DFT results

DFT (PBEsol) gives PbRhCl6 (space group R-3m) (remark: doubtful) a crystal density of 3.408 g cm⁻³, a unit-cell parameter a of 11.30 Å and a mean distance between the lead site and the 12 closest atoms of 3.526 Å.
GW (G0W0 from PBE) gives alpha-PbO2-type germanium dioxide (space group Pbcn) a computed band gap of 3.63 eV. Measurements on GeO2 (amorphous) find an optical gap of 5.6 eV (absorption edge, fused glass).
r2SCAN meta-GGA predicts that BaCaSn3O8 (space group Cm) has an atomic volume of 15.0 Å³ per atom.
r2SCAN meta-GGA gives Ba5Se4Te (space group Immm) an E_form of -2.32 eV atom⁻¹.
HSE06+D3 gives BSeF (space group Amm2) (at the lattice parameters of BSF) a computed smallest valence-to-conduction band gap at the same k-point of 3.339 eV.
DFT (PBEsol) gives Ga2AlAsSb2 (space group I-4m2) a density of states N(E) averaged over approximately EF ± 0.2 eV of 0.370 states/eV per atom.
optB88-vdW predicts that Cu2CdSnSe3Te (space group Cm) has an atomic volume of 26.7 Å³ per atom.
DFT (PBEsol) predicts that B2NP (space group I-42d) (remark: without LO-TO splitting) has a highest-frequency Γ mode without LO–TO splitting of 924 1/cm.
r2SCAN meta-GGA predicts that rutile niobium dioxide (space group P4_2/mnm) (under 2.5 GPa) has an atomic volume of 11.7 Å³ per atom. Experiment gives NbO2 (I41/a) at ambient pressure a volume of 11.59 Å³/atom (diffraction).
HSE06 hybrid DFT gives LiReO4 (lithium perrhenate) (space group I-4) a computed band gap of 5.77 eV.
DFT (PBEsol) gives Cs2AgAuTe2 (space group P-6m2) an atomic volume of 35.7 Å³ per atom.
HSE06 hybrid DFT gives TiPd3Si8 (space group Pm-3m) an E_form of -0.14 eV atom⁻¹.
r2SCAN meta-GGA gives Ti2Ga (space group Cmcm) a density of states N(E) averaged over approximately EF ± 0.2 eV of 0.859 states/eV per atom.
MVS gives Sc6O (space group P-31m) a density of states N(E) averaged over approximately EF ± 0.2 eV of 1.308 states/eV per atom.
DFT-LDA gives Fe2Ni3Ag (space group P4/mmm) a magnetic moment of 1.08 μ_B/atom.
DFT (PBEsol) predicts that Zr3NiAgCuAl3 (space group P-6) (remark: doubtful) has an ab-plane electron-phonon resistivity at 300 K of 185.1 uOhm cm, a c-axis electron-phonon resistivity at 300 K of 53.32 uOhm cm, a λ of 0.414 and a mean free path of electrons at 300 K of 3.270 nm.
HSE12 gives NbOsAs (space group F-43m) an atomic volume of 17.5 Å³ per atom.
r²SCAN+rVV10 predicts that Sn4Se5Te3 (space group P3m1) has an E_form of -0.11 eV atom⁻¹.
DFT (PBEsol) gives VSeCl (space group C2/m) (at the lattice parameters of VSCl) a magnetic moment of 0.11 μ_B/atom.
HSE12 predicts that Ti2Cr (space group Cmcm) (under 8 GPa) has a computed band gap of 0.00 eV.
optB88-vdW gives Y6SbAs3Se2 (space group C2) (remark: doubtful: it includes the strain energy of another functional's geometry) a ΔH_mix relative to Y3Sb2Se (Immm) and Y3As2Se (Immm) of 10.32 meV atom⁻¹.
HSE06 hybrid DFT gives Ta2VCu (space group P4_2/mmc) (remark: doubtful) an ω_max(Γ) of the simulation cell of 276.3 1/cm.
PET-OMat-S+D3(BJ) (machine-learned potential) gives SrZnGeS4 (space group I-4) a frequency of the lowest Γ-point optical mode (negative values denote imaginary frequencies) of 82.47 1/cm.
r2SCAN meta-GGA gives ilmenite-type calcium stannate a frequency of the lowest Γ-point optical mode (negative values denote imaginary frequencies) of 157.7 1/cm, an average electronic part of the relative permittivity of 3.579 and a polarization-averaged long-wavelength refractive index of 1.892.
r2SCAN meta-GGA gives ordered Mg0.5Cd0.25Hg0.25Se (space group Pm) (+1.5% equibiaxial strain in (100), other strain components zero) an E_strained − E_unstrained of 2.967 meV atom⁻¹ and a mean in-plane stress (negative in compression) of 1.065 GPa.
PET-OMat-S (machine-learned potential) gives Si2C3 (space group I-4m2) (under 2.5 GPa) an atomic volume of 9.4 Å³ per atom.
HSE06 hybrid DFT predicts that VBiO5 (space group C2/c) (remark: without LO-TO splitting) has a highest-frequency Γ mode without LO–TO splitting of 944 1/cm.
DFT (PBEsol) predicts that HfV2S4 (space group Imma) has a density of states N(E) averaged over approximately EF ± 0.4 eV of 0.469 states/eV per atom and a maximum spin magnetic moment on a single atom of 1.950 Bohr magnetons.
r2SCAN meta-GGA gives thortveitite-type scandium pyrogermanate (+3% equibiaxial strain in (100), other strain components zero) a static k value of 14.8.
HSE06 hybrid DFT gives K2Na2PbO4 (space group C2/m) a computed band gap of 2.30 eV.
r2SCAN meta-GGA gives Sc5Nb2O12 (space group C2/m) a shortest Sc–X distance (X in the first shell) of 2.073 Å and a longest Sc–neighbour distance in the first coordination sphere of 2.378 Å.
DFT (PBEsol) gives Mg3HgSe4 (space group P-43m) a bulk modulus B0 of 49 GPa.